Computed values

FeBiO3 (I213) by r2SCAN+U => formation energy -1.25 eV per atom
MgAl2Ge2N4 (P-3m1) by r2SCAN+rVV10 => formation energy -0.80 eV per atom
Mn2Na2K3I9 (R3) by r2SCAN => formation energy -1.24 eV per atom
AlNiTa (Cmcm) by r2SCAN+rVV10 => V/N 13.7 A^3/atom
Ca2Rh3O8 (R-3m) by r2SCAN (remark: the magnetic order is undecided) => net magnetization 0.08 Bohr magnetons per atom
Fe2O3 (C2/m) by r2SCAN+U => ρ 4.81 g/cm^3, signed distance to the hull of all other phases (positive above) 164 meV/atom; vs experiment: Fe2O3 (R-3c): density 5.25 g/cm³ (288 to 293 K)
LiAg3HfS4 (P-43m) by HSE06 => formation energy -0.85 eV per atom
PtLaGe (I41md) by phonons alone in PBEsol, at 300 K => 300 K mean free path of conduction electrons 2.0 nm
BiSI (P3m1) by rev-vdW-DF2 => formation energy -0.42 eV per atom; vs experiment: BiSI (Pnma): formation enthalpy -116.3 kJ/mol (powder, 298 K, decomposition pressure measurements)
V2BaO2Cl4 (P-1) by a learned potential, which relaxed it where DFT didn't => volume of the structure optimised with an ML potential alone 22.64 A^3/atom, ΔE_f (MLIP-only relaxation) -2.328 eV per atom, energy above the convex hull after relaxation with a machine-learned potential alone 88 meV/atom
AuCuK2Cl6 (I4/mmm) by HSE06 with spin-orbit coupling => calculated band gap E_g 0.56 eV
Y3Sc2Ni5Sb5 (Imm2) by r2SCAN => ρ 6.91 g/cm^3, signed distance to the hull of all other phases (positive above) 11 meV/atom, cohesion energy 4.74 eV per atom
Tc2VLiO6 (P1) by r2SCAN+U => largest atomic magnetic moment 1.46 μB, spontaneous magnetization 0.00 T
MgSiO3 post-perovskite (Cmcm) by r2SCAN0 => calculated direct gap E_g^dir 8.72 eV, ρ 4.20 g/cm^3, signed distance to the hull of all other phases (positive above) 241 meV/atom; vs experiment: MgSiO3 (enstatite, Pbca): band gap 8.8 eV (300 K, normal-incidence specular reflectance); MgSiO3 (enstatite, orthorhombic, Pbca): density 3.2 g/cm³
EuBrCl (P4/nmm) by r2SCAN+U, with Eu²⁺ and U = 5 eV => energy position of the first unoccupied 4f state from r²SCAN+U 11.1 eV, r2SCAN+U energy of the highest occupied 4f state 0.8 eV
InLiF4 (I41/a) by HSE06 => calculated direct gap E_g^dir 7.02 eV
VLi4O4F (Cc) by PBE => formation energy -2.50 eV per atom
CoMnSi (P4/nmm) by r2SCAN => ρ 6.18 g/cm^3, signed distance to the hull of all other phases (positive above) 86 meV/atom, cohesion energy 4.58 eV per atom, density of states at the Fermi level 0.24 per eV per atom
Rh2MnLu (Fm-3m) by r2SCAN => net magnetization 1.15 Bohr magnetons per atom
FeV3B2 (Pmm2) by r2SCAN => bulk modulus K 200 GPa
Ni4HfB4 (P42/nmc), spin-restricted by r2SCAN => formation energy -0.43 eV per atom
MoVS4 (P-6m2) by r2SCAN+rVV10 (remark: the magnetic order is undecided) => net magnetization 0.16 Bohr magnetons per atom
Sn2K3HO3 (P-3m1) by vdW-DF3-opt2 => ρ 3.17 g/cm^3, signed distance to the hull of all other phases (positive above) 139 meV/atom
Ru9Ca5Si4 (R-3m), spin-restricted by r2SCAN => ρ 6.69 g/cm^3, cohesion energy 5.04 eV per atom, density of states at the Fermi level 1.137 per eV per atom
stishovite (SiO2) (P42/mnm) by PBE => calculated direct gap E_g^dir 5.04 eV; vs experiment: optical gap 8.75 eV (single crystal, 290 K, optical absorption threshold)
LuCrSe3 (R3c), transition: Curie by r2SCAN+rVV10 fit to orders, Monte Carlo => Curie temperature T_C by total-energy mapping 94 K
Be20Fe2Re (Fd-3m) by r2SCAN => V/N 8.7 A^3/atom
Tc3Nb (P63/mmc) by r2SCAN => ρ 10.60 g/cm^3, signed distance to the hull of all other phases (positive above) 308 meV/atom, cohesion energy 6.21 eV per atom, density of states at the Fermi level 0.99 per eV per atom
Li2RbAsS4 (I-42m) by r2SCAN => formation energy -0.99 eV per atom
RbNaCu2O4 (Pmmn) by r2SCAN+rVV10 => bulk modulus K 45 GPa
MoZr4C5 (I4/m) by r2SCAN => net magnetization 0.00 Bohr magnetons per atom
PdCs2I5 (P4/mmm) by r2SCAN+rVV10 => ρ 4.76 g/cm^3, signed distance to the hull of all other phases (positive above) 23 meV/atom, cohesion energy 2.67 eV per atom